Formula & Space group & System & Method & Remark & Result & lab value \\
\hline
CaAgGe & P-62m & - & r²SCAN & - & volume 21.5 Å³ per atom & - \\
In4Se3S & P3m1 & uniaxial strain ∥ [1-100]: -1% & PBE+D3(BJ) & - & mean transverse strain 0.271 % & - \\
SiPd & P63/mmc & - & GGA-PBEsol & - & density of states within about 0.2 eV of the Fermi level 0.463 states/eV per atom; shear modulus (Hill average) 32.54 GPa; Young's modulus (Hill average) 91.64 GPa; elastic constant C11 180.5 GPa; elastic constant C12 164.2 GPa; elastic constant C13 137.9 GPa & - \\
ZrSnN2Cl2 & - & nanosheet & HSE06@PBE & - & electron affinity 5.17 eV & - \\
Si3CGe2 & P3m1 & - & DFT-LDA & - & volume 16.8 Å³ per atom & - \\
CsRbAg4I6 & Amm2 & uniaxial strain ∥ [010]: +1.2% & GGA-PBEsol & - & volume 38.0 Å³ per atom & - \\
Li2TaNbO6 & R3 & sheared by +4.5% between the [1-100] and [11-20] axes & GGA-PBEsol & - & mean electron effective mass 0.91 electron masses & - \\
Hf4Si3Ge & P2/m & - & GGA-PBE & - & density of states within about 0.2 eV of the Fermi level 0.450 states/eV per atom & - \\
hexagonal GaN & - & -0.75% (0001) biaxial strain & r2SCAN+D3(BJ)-ATM & - & static dielectric constant 9.6 & unstrained GaN (wurtzite, P63mc): static permittivity 8.9 (298 K) \\
MgSc & Pm-3m & - & DFT-LDA & without LO-TO splitting & highest zone-center phonon frequency 272 cm⁻¹ & - \\
MgZnO2 & P-4m2 & -0.5% biaxial strain in the (001) plane & MS2 & - & computed smallest direct gap 1.940 eV & MgZnO2 (alloy, P63mc): band gap 4.5 eV (film) \\
GeSi3 & P2/m & -1.6% (100) biaxial strain & GFN1-xTB (tight binding) & - & energy relative to the unstrained cell 6.186 meV/atom; mean in-plane stress, positive in tension -2.788 GPa & - \\
Re2Se3Te & P3m1 & at 4 GPa & rev-vdW-DF2 & - & density of states within about 0.2 eV of the Fermi level 0.813 states/eV per atom & - \\
TaSbS8 & P422 & - & PET-OMat-S (machine-learned potential) & - & shear modulus (Hill average) 29.72 GPa; Young's modulus (Hill average) 73.36 GPa; elastic constant C11 108.2 GPa; elastic constant C12 34.33 GPa; elastic constant C13 8.52 GPa; elastic constant C33 98.76 GPa & - \\
BaAu2Se2 & I4/mmm & - & WC & without LO-TO splitting & highest zone-center phonon frequency 158 cm⁻¹ & - \\
ScZnAlO4 & R3m & (0001)-plane biaxial strain: -3%, cell clamped out of plane & MACE-MPA-0 (machine-learned potential) & - & energy relative to the unstrained cell 26.89 meV/atom; mean in-plane stress, positive in tension -13.81 GPa & - \\